orthorhombic intermetallic NbW$_3$ (Cmmm, orthorhombic), under biaxial strain of -3% in the (001) plane by PW91 => volume 16 Å³/atom
tetragonal tantalum carbide (Ta$_4$C$_5$) (I4/m, tetragonal), under biaxial strain of -2% in the (001) plane by DFT (PBE) => strain normal to the (001) plane 0.830 %
hexagonal lanthanum copper nickel arsenide (La$_2$Cu$_9$Ni$_3$As$_7$) (P$\bar{6}$, hexagonal) by DFT (PBE) => largest spin moment on one atom 0.000 μB
orthorhombic AlBNAs (Pmm2, orthorhombic), at 8 GPa by DFT (PBEsol) => longest distance from N to its first shell of neighbours 1.554 Å, change in volume -5.208 %
rhombohedral indium tungsten oxide (In$_6$WO$_{12}$) (R$\bar{3}$, rhombohedral), +1% [1$\bar{1}$00] uniaxial strain, lateral dimensions fixed by DFT (r2SCAN) => mean distance to the nearest neighbour 2.030 Å, shortest distance from O to its first shell of neighbours 1.932 Å, longest distance from O to its first shell of neighbours 2.259 Å
6H-SiC (P63mc), +3% uniaxial strain along [0001] by PET-OMat-S (machine-learned potential) => volume 11 Å³/atom; vs measured: unstrained SiC (6-layer polytype, P63mc): volume = 10.36 Å³/atom (diffraction)
monoclinic ordered Sn$_{0.2}$Si$_{0.3}$Ge$_{0.5}$ (Cm, monoclinic), under biaxial strain of +2.4% in the (100) plane by DFT (PBEsol) => energy relative to the unstrained cell 11.78 meV/atom, mean in-plane stress, positive in tension 3.218 GPa
CdMnS2 (C2/m) by DFT (PBE) => shortest distance from Cd to its first shell of neighbours 2.752 Å, longest distance from Cd to its first shell of neighbours 2.757 Å
SnSSe (P3m1) by PBE+D3(BJ) => density 5.561 g/cm³, mean distance to the nearest neighbour 2.707 Å, lattice constant a 3.709 Å, lattice constant c 23.04 Å, mean distance from the Sn site to its 6 nearest neighbours 2.720 Å
trigonal TaWS$_2$Se$_2$ (P3m1, trigonal), +1.5% [11$\bar{2}$0] uniaxial strain, lateral dimensions fixed by optB88-vdW => density of states within about 0.2 eV of the Fermi level 0.436 states/eV per atom
trigonal ordered Cd$_{0.5}$Zn$_{0.5}$Te (P3m1, trigonal) by BLYP => volume 35 Å³/atom
CaPbHf2O6 (Amm2) by DFT (PBEsol) => mean electron mass 0.75 m_e
monoclinic Cd$_6$Hg$_2$MgZnTe$_{10}$ (Pm, monoclinic), under biaxial strain of +1% in the (001) plane by PET-MAD-S 1.6 (machine-learned potential) => volume 35 Å³/atom
L12 ScGa$_3$ (Pm$\bar{3}$m, cubic) by vdW-DF-cx => density of states within about 0.2 eV of the Fermi level 0.411 states/eV per atom, mean Fermi velocity 7.026 10⁵ m/s, shear modulus (Hill average) 42.47 GPa, Young's modulus (Hill average) 108.6 GPa, elastic constant C11 140.4 GPa, elastic constant C12 52.04 GPa
monoclinic NiPdGeSi (Pm, monoclinic) by rev-vdW-DF2 => density of states within about 0.2 eV of the Fermi level 0.255 states/eV per atom
cubic vanadium aluminum antimonide (V$_6$AlSb) (Pm$\bar{3}$, cubic) by PET-OMAD-S (machine-learned potential) => energy of formation -0.2 eV/atom
cubic lead hafnium titanium oxide (Pb$_2$HfTiO$_6$) (Fm$\bar{3}$m, cubic), under biaxial strain of -2.25% in the (001) plane by DFT (PBEsol) (remark: doubtful) => energy relative to the unstrained cell 16.70 meV/atom
B2 HfCo (Pm$\bar{3}$m, cubic) by DFT (r2SCAN) => volume 16 Å³/atom; vs measured: volume = 15.84 Å³/atom (diffraction)
rhombohedral intermetallic CoPd (R$\bar{3}$m, rhombohedral), uniaxial [0001] strain of -0.5% by RPBE => density of states within about 0.2 eV of the Fermi level 1.081 states/eV per atom, mean Fermi velocity 3.548 10⁵ m/s, spin polarisation near the Fermi level -75.18 %, largest spin moment on one atom 1.903 μB; vs measured: unstrained CoPd (phase not stated): ordered moment = 1.97 μB (for Co, neutron diffraction)
trigonal ordered GaP$_{0.5}$As$_{0.5}$ (P3m1, trigonal), P3m1 ordering, 17% unlike pairs by r2SCAN+D3(BJ) => energy relative to the P3m1 order with 33% unlike pairs -0.111 meV/atom
monoclinic cobalt aluminide (Cm, monoclinic), under biaxial strain of -2% in the (010) plane by DFT (PBEsol) => lattice constant a 8.691 Å, lattice constant b 2.758 Å, lattice constant c 6.075 Å, density 6.178 g/cm³, mean distance to the nearest neighbour 2.402 Å, shortest distance from Co to its first shell of neighbours 2.379 Å; vs measured: unstrained CoAl (B2, Pm-3m): density = 6.14 g/cm³ (from lattice parameters)
beta-tin nitride (P6$_3$/m, hexagonal) by MACE-MPA-0 (machine-learned potential) => shear modulus (Hill average) 36.59 GPa, Young's modulus (Hill average) 100.2 GPa, elastic constant C11 178.2 GPa, elastic constant C12 103.3 GPa, elastic constant C13 93.08 GPa, elastic constant C33 223.8 GPa; vs measured: Sn3N4 (γ, spinel, Fd-3m): shear modulus = 64 GPa (nanoindentation)
NiCu7 (Cmmm) by DFT (LDA) => density of states within about 0.2 eV of the Fermi level 0.353 states/eV per atom
rhombohedral intermetallic NiAg (R$\bar{3}$m, rhombohedral), under biaxial strain of +1% in the (11$\bar{2}$0) plane by DFT (PBE) => lattice constant a 2.756 Å, lattice constant c 13.35 Å, density 9.537 g/cm³, mean distance to the nearest neighbour 2.719 Å, shortest distance from Ag to its first shell of neighbours 2.719 Å, longest distance from Ag to its first shell of neighbours 2.756 Å